Formula	Symmetry	Case	Functional	Result	measured
orthorhombic Zn4Te3S	Pmn21	-	r2SCAN	static k value 10.1	-
tetragonal GaSn2Bi	I-42d	-	LDA	theoretical density 6.62 g/cm3; energy above the convex hull of competing phases 77 meV atom⁻¹; total DOS at the Fermi energy 0.13 per eV per atom	-
monoclinic Mg2CdSe3	Cc	-	DD-RSH-CAM with spin-orbit coupling	calculated bandgap 3.55 eV	-
orthorhombic Nb3Pd	Cmmm	-	r2SCAN	theoretical density 9.35 g/cm3; energy above the convex hull of competing phases 16 meV atom⁻¹; cohesive energy Ec 6.02 eV per atom; total DOS at the Fermi energy 0.80 per eV per atom	-
rhombohedral TlZnGaO4	R3m	(10-14) face	r2SCAN	E_surf 1.01 J m-2	-
SrHf(BO3)2	R-3	-	r2SCAN	shear modulus G 51 GPa; Young modulus 132 GPa	-
orthorhombic Hf2TiO6	Pbcn	temperature: 300, grain: 20	r2SCAN	r2SCAN BTE lattice thermal conductivity along c at room temperature 4.49 W m⁻¹ K⁻¹	-
Tl3PrS3	R-3	-	HSE06	E_f -1.05 eV per atom	-
monoclinic Ba3In2P4	C2/c	-	r2SCAN+rVV10	shear modulus G 24 GPa; Young modulus 61 GPa	-
hexagonal HfZr2N	P63/mmc	-	r2SCAN	degree of current spin polarization (negative when minority-spin dominated) 0.00 %; minimum plasma frequency over all directions 2.94 eV; largest principal value of the plasma frequency tensor 3.80 eV; ρλ 13.9 10⁻¹⁶ Ω m²; ρ × λ (best axis) 11.9 10⁻¹⁶ Ω m²; ρλ figure of merit along the least favorable axis 20.7 10⁻¹⁶ Ω m²	-
trigonal TlCrTeO6	P-31c	-	r2SCAN+U	shear modulus G 65 GPa; Young modulus 170 GPa	-
sinhalite (MgAlBO4)	-	-	r2SCAN	theoretical density 3.46 g/cm3; energy above the convex hull of competing phases -12 meV atom⁻¹; cohesive energy Ec 6.29 eV per atom	density = 3.48 g/cm³ (sinhalite, specific gravity)
stannite Cu2ZnGeSe4	-	-	Boltzmann equation in r2SCAN	Wigner coherence term as a fraction of the total lattice thermal conductivity at room temperature (r2SCAN, Boltzmann transport) 2.00 %; mean ratio of phonon line width to phonon frequency at room temperature (DFT-BTE, r2SCAN) 2.30 %	-
LaTa2Ir2	I4/mmm	-	Ziman's formula (on r2SCAN's electron-phonon coupling, with PBEsol's spin-orbit correction)	relative increase in electron-phonon resistivity with temperature at room temperature in r²SCAN (spin-orbit correction included, if any) 0.350 % per K	-
MgInAlS4	I-4	-	HSE06	calculated smallest direct band-gap energy Eg,dir 3.77 eV	-
orthorhombic CaNiGa4	Cmcm	-	r2SCAN	E_f -0.45 eV per atom	-
orthorhombic YAlN2	Pmc21	(100) face	r2SCAN	E_surf 1.36 J m-2	-
rock-salt TaC	Fm-3m	-	PBEsol	theoretical density 14.65 g/cm3; energy above the convex hull of competing phases -21 meV atom⁻¹; total DOS at the Fermi energy 0.31 per eV per atom	density = 14.4 g/cm³ (face-centred cubic, theoretical density)
rhombohedral Zn3BeS4	R3m	-	DD-r2SCANH with spin-orbit coupling	calculated bandgap 4.43 eV	-
Y2Se2S	Immm	-	HSE06	calculated smallest direct band-gap energy Eg,dir 2.38 eV	-
orthorhombic PrRe2Si2	Imma	-	r2SCAN	r2SCAN electron-phonon resistivity at room temperature in the lowest-resistivity direction 27.21 uOhm cm	-
monoclinic Pd5B	P21/c	-	r2SCAN	calculated bandgap 0.00 eV	-
InP	-	-	G0W0@r2SCAN, with spin-orbit coupling where it matters, at 300 K	hole DOS effective mass (G0W0) 0.89 m_e	-
hexagonal Co2Al5	P63/mmc	(10-10) face, NM calculation	r2SCAN	E_surf 1.76 J m-2	-
triclinic Zr8SnSi7	P-1	-	r2SCAN, Reuss's bound at 300 K	bulk modulus in the Reuss approximation at room temperature from the r2SCAN meta-GGA 136.0 GPa	-
AgCuSnTe3	P21/m	-	r2SCAN+rVV10	shear modulus G 12 GPa; Young modulus 33 GPa	-
cubic ScNi	Pm-3m	-	PBEsol	E_f -0.50 eV per atom	formation enthalpy = -89.3 kJ/mol (give or take 0.024, by direct synthesis calorimetry)
TiGe2O6	C2/c	temperature: 300	Boltzmann equation in the hybrid HSE06	average lattice thermal conductivity at room temperature from the Boltzmann transport equation (HSE06) 4.36 W m⁻¹ K⁻¹; HSE06-BTE phonon thermal conductivity at room temperature, minimised over all directions 3.39 W m⁻¹ K⁻¹; lattice thermal conductivity anisotropy ratio κ_max/κ_min at room temperature (BTE, HSE06) 1.77; mean relative phonon linewidth at room temperature (BTE, HSE06) 2.15 %; ratio of coherences' conductivity κC to total lattice thermal conductivity at room temperature (Boltzmann equation, HSE06) 9.98 %	-
orthorhombic SrGa2Se2S2	Fddd	(113) face	r2SCAN+rVV10	E_surf 0.60 J m-2	-
Zr2Ga	I4/mcm	(001) surface	r2SCAN	E_surf 1.90 J m-2	-
tetragonal BaAg2F4	I41/a	-	r2SCAN	net spin moment 0.00 μB/atom	-
hexagonal SmMn6Ge6	P6/mmm	-	r2SCAN	atomic volume 14.8 Å³ per atom	-